At the DFT-r2SCAN level, hafnium molybdenum oxide (HfMo2O6) (P2_1) shows a mean atomic volume of 11.6 Å^3/atom.

According to DFT-r2SCAN, tungsten silicide (W5Si2) (P4/nmm) has a mean atomic volume of 14.8 Å^3/atom.

At the r²SCAN+U level, Ni2SnO4 (Fd-3m) shows a mean atomic volume of 11.2 Å^3/atom.

According to DFT-r2SCAN, Ca2OSe (P4/nmm) has a mean atomic volume of 23.1 Å^3/atom.

At the DFT-HSE06 level, BaMgFe4O8 (P-31m) shows a mean atomic volume of 12.6 Å^3/atom.

According to r²SCAN+rVV10, tin telluride (Sn5Te4) (P4/nmm) has a mean atomic volume of 31.2 Å^3/atom.

According to r²SCAN+rVV10, Bi2GeS5 (R-3m) has a mean atomic volume of 23.6 Å^3/atom.

According to r²SCAN+rVV10, silver titanium sulfide (Ag5TiS4) (P2/c) has a mean atomic volume of 19.2 Å^3/atom.

At the r²SCAN+U level, zinc nickel oxide (Zn3NiO4) (Cm) shows a mean atomic volume of 11.7 Å^3/atom.

According to r²SCAN+rVV10, vanadium phosphide (V2P3) (Cmcm) has a mean atomic volume of 13.8 Å^3/atom.

At the r²SCAN+U level, nickel iron hafnium oxide (NiFeHfO5) (Pc) shows a mean atomic volume of 10.4 Å^3/atom.

According to DFT-r2SCAN, chromium silicide (CrSi3) (P2/c) has a mean atomic volume of 14.1 Å^3/atom.

At the DFT-r2SCAN level, RbFeSiO4 (Cm) shows a mean atomic volume of 16.0 Å^3/atom.

According to r²SCAN+rVV10, Al2SeF4 (Cmcm) has a mean atomic volume of 16.9 Å^3/atom.

According to r²SCANh, PbTiO3 (lead(II) titanate) (P2/c) has a mean atomic volume of 16.9 Å^3/atom. Experimentally, PbTiO3 (P4mm) has a volume of 12.67 Å³/atom (158 K, diffraction).

At the r²SCAN+rVV10 level, bismuth telluride (Bi4Te5) (P-3m1) shows a mean atomic volume of 35.0 Å^3/atom.

According to DFT-r2SCAN, magnesium nickel titanium nitride (Mg2NiTi5N8) (C2/m) has a mean atomic volume of 10.1 Å^3/atom.

At the DFT-r2SCAN level, WBe2 (P6/mmm) shows a mean atomic volume of 10.1 Å^3/atom.

At the DFT-r2SCAN level, Mn4Ni2PdCu9 (P4/mmm) shows a mean atomic volume of 12.3 Å^3/atom.

At the r²SCANh level, sodium tantalum oxide (NaTa3O6) (Immm) shows a mean atomic volume of 11.8 Å^3/atom.

At the DFT-r2SCAN level, barium strontium germanide (Ba2SrGe2) (P2_1/c) shows a mean atomic volume of 35.7 Å^3/atom.

According to r²SCAN+rVV10, Co2Al2S5 (R3m) has a mean atomic volume of 17.6 Å^3/atom.

At the DFT-r2SCAN level, intermetallic NbRuIn2Sn3 (Cmce) shows a mean atomic volume of 22.6 Å^3/atom.

At the DFT-r2SCAN level, sodium thallium nickel oxide (Na4TlNiO3) (P4/mmm) shows a mean atomic volume of 15.3 Å^3/atom.